First-principles data

Within r²SCANh, RbCu2Br3 in Cmcm is found to have a calculated widest gap in the density of states around EF of 3.037 eV and a calculated HOMO-LUMO gap of 3.037 eV.
Experimentally, undoped MgTe (zincblende, F-43m) has a band gap of 3.4 eV (direct, low temperature). As substituting for Te in NiAs-type MgTe in P63/mmc (1 in 24) was studied in vdW-DF-cx, where its calculated widest gap in the density of states around EF equals 1.005 eV and its calculated HOMO-LUMO gap equals 0.000 eV.
A neutral Al_{Ga} center in Ga2AlLi3O6 in C2/m, No. 12 (calculated in a cell of 36 atoms) was studied in LDA, where its calculated widest gap in the density of states around EF equals 4.624 eV and its calculated HOMO-LUMO gap equals 4.624 eV.
Zn6SeTe5 in Cm, No. 8 was studied in HSE06, where its calculated widest gap in the density of states around EF equals 1.891 eV and its calculated HOMO-LUMO gap equals 1.891 eV.
Within HSE06, a Cl_{F} center in a sheet of ZrP2O6F2 (substitution level 1/6) is found to have a calculated widest gap in the density of states around EF of 6.105 eV and a calculated HOMO-LUMO gap of 6.105 eV.
AgScTe2 in R3m, No. 160 was studied in GW (G₀W₀@HSE06), where its calculated widest gap in the density of states around EF equals 1.284 eV and its calculated HOMO-LUMO gap equals 1.284 eV.
A neutral v_{Sc} center (site 2 of 4) in ordered Sc0.625In0.375N in P2/m, No. 10 (calculated in a cell of 32 atoms) was studied in HSE06, where its calculated widest gap in the density of states around EF equals 2.694 eV and its calculated HOMO-LUMO gap equals 0.000 eV.
stannite silver zinc tin sulfide was studied in r²SCAN, where its calculated widest gap in the density of states around EF equals 0.671 eV and its calculated HOMO-LUMO gap equals 0.671 eV.
Within HSE06, ScK2CsP2O8 in P-3m1, No. 164 is found to have a calculated widest gap in the density of states around EF of 6.147 eV and a calculated HOMO-LUMO gap of 6.147 eV.
Experiment gives undoped ZnSnAs2 (I-42d) a band gap of 0.7 eV (polycrystal, thermal gap from Arrhenius slope of high-temperature conductivity). Within HISS, Mn substituting for Zn in chalcopyrite ZnSnAs2 in I-42d (1 in 8) is found to have a calculated widest gap in the density of states around EF of 1.048 eV, a calculated HOMO-LUMO gap of 1.048 eV, a net μ_spin per cell of 5 μB and a maximum local spin moment of 4.527 μB.
A neutral Se_{i} center in Mo3WSe5Te3 in Pm, No. 6 (calculated in a cell of 24 atoms) was studied in r²SCAN50 (remark: doubtful: the cell, or its vacuum, may be too small for this result), where its calculated widest gap in the density of states around EF equals 2.728 eV and its calculated HOMO-LUMO gap equals 2.728 eV.
Within HSE06, AcSrO2I in I4mm, No. 107 is found to have a calculated widest gap in the density of states around EF of 4.404 eV and a calculated HOMO-LUMO gap of 4.404 eV.